We ran r2SCAN on Cu$_{2}$CdSnTe$_{3}$Se (Cm) and found that its volume is 28.7 Å³ per atom. We ran r2SCAN+rVV10 on Ag2Cd3Cl8 (C2/m) and found that its volume is 24.2 Å³ per atom. When Zr3GeO8 (I-42m) (no spin) is calculated with r2SCAN, the volume is 11.0 Å³ per atom. Measurements on Zr3GeO8 (I-42m) find a volume of 10.91 Å³/atom (diffraction). When ordered KTe$_{0.5}$S$_{1.5}$ (Pnma) is calculated with r2SCAN+rVV10, the volume is 28.2 Å³ per atom. When KTe0.5S1.5 (P21/c) is measured, the volume is 31.75 Å³/atom (293 K, diffraction). When the copper cadmium indium selenide Cu$_{2}$CdIn$_{2}$Se$_{5}$ (Cm) is calculated with r2SCAN+rVV10, the volume is 25.1 Å³ per atom. We ran r2SCAN on intermetallic ZrNi$_{4}$Zn (F-43m) and found that its volume is 12.6 Å³ per atom. When the strontium iridium oxide Sr$_{2}$IrO$_{5}$ (Pnma) is calculated with r2SCAN, the volume is 13.5 Å³ per atom. We ran r2SCAN on RbNaSe$_{2}$O$_{7}$ (P-1) and found that its volume is 16.0 Å³ per atom. When D03-ordered Fe$_{3}$Co is calculated with r2SCAN, the volume is 11.4 Å³ per atom. When Heusler MgPd$_{2}$Sb is calculated with r2SCAN, the volume is 17.1 Å³ per atom. We ran r2SCAN+rVV10 on the niobium boride Nb$_{3}$B$_{2}$ (P4/mbm) and found that its volume is 12.6 Å³ per atom. We ran r2SCAN on the rubidium sodium yttrium chloride Rb$_{2}$NaYCl$_{6}$ (Fm-3m) and found that its volume is 30.1 Å³ per atom. When intermetallic YMg$_{3}$Ga$_{2}$ (Immm) is calculated with r2SCAN, the volume is 21.7 Å³ per atom. We ran r2SCAN+U on the holmium chromium tantalum oxide Ho$_{8}$Cr$_{7}$TaO$_{32}$ (I-42m) and found that its volume is 13.1 Å³ per atom. We ran r2SCAN+rVV10 on Ag$_{24}$OsP$_{7}$Te$_{32}$ (P1) and found that its volume is 28.9 Å³ per atom. When intermetallic Ta$_{2}$MoRe (Fm-3m) is calculated with r2SCAN, the volume is 16.4 Å³ per atom.